Calculated properties

According to N12, PbCd3Se2S2 (Cm) has a volume of 27.8 Å3/atom. At the GFN1-xTB (tight binding) level, Mo$_{3}$S$_{2}$Se$_{4}$ (No. 8) (remark: doubtful: it relaxed to a cell whose proportions differ from the given one's by over 8%) shows a volume of 19.2 Å3/atom. At the r2SCAN meta-GGA level, ordered Ba$_{0.5}$Ca$_{0.5}$CuSi (No. 164) shows a volume of 22.5 Å3/atom. According to HSE06 hybrid DFT, MgCd2ZnTeS3 (Cm) has a volume of 25.6 Å3/atom. At the rVV10 level, NbV$_{3}$O$_{10}$ (No. 6) shows a volume of 13.1 Å3/atom. According to DFT (PBEsol), K$_{6}$AsBi (No. 187) has a volume of 40.3 Å3/atom. According to DFT (PBEsol), Sc$_{4}$InBiN$_{2}$ (No. 38) has a volume of 17.0 Å3/atom. At the PET-OMat-S (machine-learned potential) level, ordered Ba$_{0.5}$Sr$_{0.5}$Hf$_{0.5}$Zr$_{0.5}$O$_{3}$ (No. 216) shows a volume of 14.7 Å3/atom. When CaSnO3 (R-3) is measured, the volume is 13.29 Å³/atom (diffraction). According to DFT (PBEsol), CaSnO$_{3}$ (No. 148) has a volume of 13.3 Å3/atom. Experimentally, Sb (R-3m) has a volume of 30.14 Å³/atom (diffraction). According to PET-OMAD-S (machine-learned potential), A7 Sb has a volume of 29.8 Å3/atom. At the EAM (force field) level, Ti4Fe (I4/m) shows a volume of 16.2 Å3/atom. At the DFT (PBEsol) level, YAgSeTe (No. 12) shows a volume of 26.1 Å3/atom. Experiment gives K2OsO2Cl4 (I4/mmm) a volume of 23.76 Å³/atom (diffraction). At the SevenNet-l3i5 (machine-learned potential) level, K$_{2}$OsO$_{2}$Cl$_{4}$ (No. 139) shows a volume of 25.4 Å3/atom. According to r2SCAN meta-GGA, Bi$_{3}$SbAsSe$_{2}$ (No. 2) has a volume of 30.9 Å3/atom. According to r2SCAN meta-GGA, Nb$_{2}$CrFe$_{3}$ (No. 194) (remark: doubtful) has a volume of 13.8 Å3/atom. At the PET-OMat-S+D3(BJ) (machine-learned potential) level, Bi2Sb2STe5 (P2/m) shows a volume of 31.1 Å3/atom. According to DFT (PBEsol), ordered In$_{0.4}$Ga$_{0.2}$Al$_{0.4}$N (No. 22) (remark: doubtful: it relaxed to a cell whose proportions differ from the given one's by over 8%) has a volume of 12.5 Å3/atom. According to DFT (PBEsol), WMo$_{2}$Ge$_{6}$ (No. 71) has a volume of 14.9 Å3/atom. At the PET-MAD-S 1.6 (machine-learned potential) level, Fr$_{2}$Ni$_{3}$Te$_{4}$ (No. 69) shows a volume of 33.8 Å3/atom. According to r2SCAN meta-GGA, Ti3Pd3Si2Ge (P-6) has a volume of 15.0 Å3/atom. At the DFT-LDA level, Zr$_{4}$CuNi (No. 97) shows a volume of 17.5 Å3/atom. According to r2SCAN+SOC, Ag$_{2}$InGa$_{2}$Sn$_{3}$ (No. 21) has a volume of 22.2 Å3/atom. At the Stillinger-Weber (force field) level, Cd2SSe (I-42d) shows a volume of 26.2 Å3/atom. According to DFT (PBEsol), Y$_{2}$PTe (No. 194) has a volume of 25.0 Å3/atom. At the MS0 level, UAu$_{2}$Al$_{2}$ (No. 67) (remark: not the ground state) shows a volume of 19.5 Å3/atom. At the DFT (PBEsol) level, Ti₂PtAgAl₂ (P-6m2, no. 187) shows a volume of 15.5 Å3/atom. At the HSE06 hybrid DFT level, ordered In$_{0.5}$Ga$_{0.5}$As (No. 26) shows a volume of 25.6 Å3/atom. At the r2SCAN meta-GGA level, Mn$_{3}$Co$_{4}$Ga (No. 139) shows a volume of 11.4 Å3/atom. According to r2SCAN meta-GGA, Pb$_{3}$S$_{2}$Te (No. 12) has a volume of 29.4 Å3/atom. At the MACE-MPA-0 (machine-learned potential) level, Y$_{3}$PSb$_{2}$ (No. 139) shows a volume of 27.6 Å3/atom. At the DFT (PBEsol) level, Zr$_{4}$VN$_{4}$ (No. 87) shows a volume of 12.3 Å3/atom. Experimentally, Cd2Ta2O7 (Fd-3m) has a volume of 12.71 Å³/atom (diffraction). According to HSE06 hybrid DFT, Cd$_{2}$Ta$_{2}$O$_{7}$ (No. 227) has a volume of 12.8 Å3/atom.